Calculated properties

LDA predicts that P_Te (site 3 of 8) in Mo3ZrTe8 (space group Pm, No. 6) (1 in 16) has an average DOS within approximately ±0.4 eV of the Fermi level of 0.544 states/eV per atom. GGA-PBEsol predicts that Pb_Sn in ordered Si0.5Ge0.25Sn0.25 (space group P-6m2, No. 187) (1 in 8) has a unit-cell parameter a of 4.057 Å, a c of 13.48 Å, a mean distance between the dopant and its 4 nearest neighbours of 2.628 Å and a relative change in volume per atom of 0.550 %. r2SCAN+D3(BJ)-ATM predicts that the (11-20) surface plane of AlGa2P2As (space group P3m1, No. 156) (5.9 Å film) has a computed direct band gap of 0.834 eV. PBE+D3(BJ) predicts that Bi3SbTe6 (space group Pm, No. 6) has an atomic volume of 33 Å3/atom. LDA predicts that TaNbN2 (space group Imm2) has a heat of formation of -1.6 eV atom⁻¹. GGA-PBE predicts that the (110) surface plane of CdTe (11.4 Å film) has an IP of 5.2 eV. Experimentally, it has an ionisation energy of 5.8 eV ((110) face). r2SCAN+D3(BJ) gives a sheet of PtSSe (space group P21/m) (1 layer) an IP of 6.2 eV. revPBE gives Si_Ru^{0} in Ru2HfSrSi2 (space group P4mm, No. 99) (24-atom cell, from the pure elements) (remark: doubtful: it includes the strain energy of another functional's geometry) an E_f of 1.3 eV. rev-vdW-DF2+U gives CuSnO2 (space group P4mm, No. 99) an average band velocity magnitude at EF of 3.296 10⁵ m/s. LDA predicts that ilmenite-type TiNiO3 has a net magnetization of 0.4 μB/atom. Experimentally, it has a saturation moment per atom of 0.446 μB (in a saturating field, 1.5 K, pulsed-field magnetisation). PBE+D3(BJ) gives In2Te3 (space group R-3m, No. 166) a heat of formation of -0.3 eV atom⁻¹. Experiment gives In2Te3 (F-43m) a formation enthalpy of -191.7 kJ/mol. r²SCAN gives ZrAl2K2O6 (space group R-3m, No. 166) an electron effective mass of 0.49 mₑ. HSE06@PBE gives the (001) surface plane of HfO2 (space group Pbca, No. 61) (10.1 Å film) a computed bandgap of 5.0 eV. When bulk HfO2 (amorphous) is measured, the band gap is 5.7 eV (electron energy loss spectroscopy). LDA predicts that Nb_Ti in MoTiS3Se (space group P3m1, No. 156) (1 in 4) (remark: doubtful: it includes the strain energy of another functional's geometry) has a substitution energy E_sub of 0.6 eV. GGA-PBEsol gives the (001) surface plane of CrB-type SrSi (6.1 Å film) a work function φ of 3.0 eV. GGA-PBE gives the (010) surface plane of IrTiSi2 (space group Pmc21, No. 26) (9.3 Å film) an average DOS within approximately ±0.2 eV of the Fermi level of 0.692 states/eV per atom. optB88-vdW gives W_Mo^{0} in TaMo2WN4 (space group P-6m2, No. 187) (32-atom cell) an average DOS within approximately ±0.4 eV of the Fermi level of 0.328 states/eV per atom. GGA-PBE predicts that L12 Fe3Pt has an average DOS within approximately ±0.2 eV of the Fermi level of 1.122 states/eV per atom, an average band velocity magnitude at EF of 3.091 10⁵ m/s, a spin polarization ratio near the Fermi energy of -60.82 % and a highest spin moment of any atom of 2.719 Bohr magnetons. In experiments on it, the ordered moment is 2.7 μB (for Fe). GGA-PBEsol predicts that the (010) surface plane of ordered CoAs0.5Sb0.5 (space group Cm, No. 8) (11.0 Å film) has a surface energy γ of 1.4 J m⁻². GGA-PBE predicts that TiGe3O8 (space group P2, No. 3) (remark: doubtful: it includes the strain energy of another functional's geometry) has a ΔH_mix relative to GeO2 (Pbcn) and TiO2 (Pbcn) of 6.997 meV/atom. GGA-PBE predicts that Mg_Te^{0} in wurtzite MgTe (space group P63mc, No. 186) (under -0.5% of biaxial strain in the (0001) plane, 36-atom cell) has a computed widest DOS gap near the Fermi level EF of 1.330 eV and a computed highest occupied to lowest unoccupied eigenvalue gap of 0.000 eV. Experimentally, undoped MgTe (β, wurtzite, P63mc) has a band gap of 3.49 eV (direct). GGA-PBEsol predicts that a (001) thin film of HfC (about 12 Å thick, with Ti for the outermost Hf) has a work function φ of 4.9 eV. r²SCAN predicts that hexagonal WO3 (space group P6/mmm) has a Hill-averaged shear modulus GH of 122.9 GPa, a VRH Young's modulus of 304.5 GPa, a C11 of 406.3 GPa, a C12 of 96.28 GPa, a C13 of 35.66 GPa and a C33 of 613.7 GPa. PBE+D3(BJ) gives a two-dimensional crystal of ZrS2 (space group P63mc, No. 186) (3 layers) (remark: doubtful) an electron affinity of 5.3 eV. r²SCAN gives ordered PbZr0.5Ti0.5O3 (space group Amm2, No. 38) a computed bandgap of 2.7 eV. GGA-PBEsol predicts that GaAuS3 (space group Cc) (remark: doubtful) has a harmonic mean of the directional hole effective masses of 1.053 mₑ. r²SCAN predicts that PtLi2H4 (space group I4/mmm, No. 139) has an atomic volume of 9 Å3/atom. SevenNet-0 (machine-learned potential) predicts that Zn5CdO6 (space group P3m1, No. 156) has a heat of formation of -1.4 eV atom⁻¹. GGA-PBE gives the (110) surface plane of In2Au (space group Fm-3m, No. 225) (11.8 Å film) a work function φ of 4.2 eV. GGA-PBEsol gives FeMnVTi (space group P4mm, No. 99) an average DOS within approximately ±0.4 eV of the Fermi level of 0.518 states/eV per atom. GGA-PBEsol gives R8 Ge (space group R-3, No. 148) an average DOS within approximately ±0.4 eV of the Fermi level of 0.144 states/eV per atom. GGA-PBE gives NbBiCs4Br4Cl8 (space group C2/m, No. 12) a mean nearest-neighbour distance of Br of 2.722 Å and a mean nearest-neighbour distance of Cl of 2.556 Å.